With r²SCAN, we obtain for Ga2BeGeN4 in P-42m a Debye average elastic wave velocity (v_m) of 5.28 km/s, a max. P-wave velocity V_P over all directions of 8.87 km/s, a minimum sound velocity over all directions of 3.81 km/s, a longitudinal acoustic impedance of the polycrystalline aggregate of 45.9 MRayl and a Cahill minimum thermal conductivity κ_min at 300 K of 1.52 W/mK.

Calculations on Mg2MnTi3O8 in R3m with r²SCAN (remark: metallic, and in good metals electrons carry most of the heat) yield a Debye average elastic wave velocity (v_m) of 4.55 km/s, a max. P-wave velocity V_P over all directions of 8.51 km/s, a minimum sound velocity over all directions of 3.39 km/s, a longitudinal acoustic impedance of the polycrystalline aggregate of 32.7 MRayl and a Cahill minimum thermal conductivity κ_min at 300 K of 1.38 W/mK.

With r²SCAN, we obtain for spinel Co2MgO4 a Debye average elastic wave velocity (v_m) of 4.45 km/s, a max. P-wave velocity V_P over all directions of 8.48 km/s, a minimum sound velocity over all directions of 3.10 km/s, a longitudinal acoustic impedance of the polycrystalline aggregate of 41.2 MRayl and a Cahill minimum thermal conductivity κ_min at 300 K of 1.47 W/mK.

With r²SCAN, we obtain for Be2SiO4 in R-3 a Debye average elastic wave velocity (v_m) of 6.56 km/s, a max. P-wave velocity V_P over all directions of 11.66 km/s, a minimum sound velocity over all directions of 5.56 km/s, a longitudinal acoustic impedance of the polycrystalline aggregate of 31.3 MRayl and a Cahill minimum thermal conductivity κ_min at 300 K of 1.74 W/mK. Experimentally, Be2SiO4 (R-3) has a mean speed of sound of 6.473 km/s (measured elastic constants).

Calculations on ordered Ba0.5Sr1.5ScGaO5 in P1 with r²SCAN yield a Debye average elastic wave velocity (v_m) of 3.88 km/s, a max. P-wave velocity V_P over all directions of 6.68 km/s, a minimum sound velocity over all directions of 3.18 km/s, a longitudinal acoustic impedance of the polycrystalline aggregate of 31.7 MRayl and a Cahill minimum thermal conductivity κ_min at 300 K of 1.06 W/mK.

With r²SCAN, we obtain for Cs28HgZn7P14 in R-3 a Debye average elastic wave velocity (v_m) of 1.44 km/s, a max. P-wave velocity V_P over all directions of 2.95 km/s, a minimum sound velocity over all directions of 1.05 km/s, a longitudinal acoustic impedance of the polycrystalline aggregate of 9.3 MRayl and a Cahill minimum thermal conductivity κ_min at 300 K of 0.23 W/mK.

With r2SCAN+U, we obtain for RaNiO3 (radium nickel oxide) in P6_3/mmc a Debye average elastic wave velocity (v_m) of 2.17 km/s, a max. P-wave velocity V_P over all directions of 5.79 km/s, a minimum sound velocity over all directions of 1.24 km/s, a longitudinal acoustic impedance of the polycrystalline aggregate of 33.2 MRayl and a Cahill minimum thermal conductivity κ_min at 300 K of 0.74 W/mK.

Calculations on TiGeO4 in I-4m2 with r²SCAN yield a Debye average elastic wave velocity (v_m) of 4.51 km/s, a max. P-wave velocity V_P over all directions of 8.88 km/s, a minimum sound velocity over all directions of 3.76 km/s, a longitudinal acoustic impedance of the polycrystalline aggregate of 37.7 MRayl and a Cahill minimum thermal conductivity κ_min at 300 K of 1.37 W/mK.

With r2SCAN+U, we obtain for CoLiSiO4 in P4_122 a Debye average elastic wave velocity (v_m) of 5.66 km/s, a max. P-wave velocity V_P over all directions of 9.35 km/s, a minimum sound velocity over all directions of 4.30 km/s, a longitudinal acoustic impedance of the polycrystalline aggregate of 38.7 MRayl and a Cahill minimum thermal conductivity κ_min at 300 K of 1.70 W/mK.

Calculations on PbBiMnO4 in P21/c with r2SCAN+U yield a Debye average elastic wave velocity (v_m) of 1.73 km/s, a max. P-wave velocity V_P over all directions of 4.00 km/s, a minimum sound velocity over all directions of 0.81 km/s, a longitudinal acoustic impedance of the polycrystalline aggregate of 23.9 MRayl and a Cahill minimum thermal conductivity κ_min at 300 K of 0.52 W/mK.

With r2SCAN+rVV10, we obtain for W3Mg3Si4O10S6F2 in Cm a Debye average elastic wave velocity (v_m) of 2.62 km/s, a max. P-wave velocity V_P over all directions of 7.65 km/s, a minimum sound velocity over all directions of 1.60 km/s, a longitudinal acoustic impedance of the polycrystalline aggregate of 24.4 MRayl and a Cahill minimum thermal conductivity κ_min at 300 K of 0.94 W/mK.

With r2SCAN+U, we obtain for Ni5O8 in P2/m a Debye average elastic wave velocity (v_m) of 3.32 km/s, a max. P-wave velocity V_P over all directions of 8.16 km/s, a minimum sound velocity over all directions of 1.90 km/s, a longitudinal acoustic impedance of the polycrystalline aggregate of 28.9 MRayl and a Cahill minimum thermal conductivity κ_min at 300 K of 1.22 W/mK.